DFT results

crystal; space group; observed; functional; volume [Å³ per atom]
bismuth orthovanadate (BiVO4); Cmmm; BiVO4 (Pbcn): volume 13.51 Å³/atom (diffraction); DFT-PBEsol; 12.7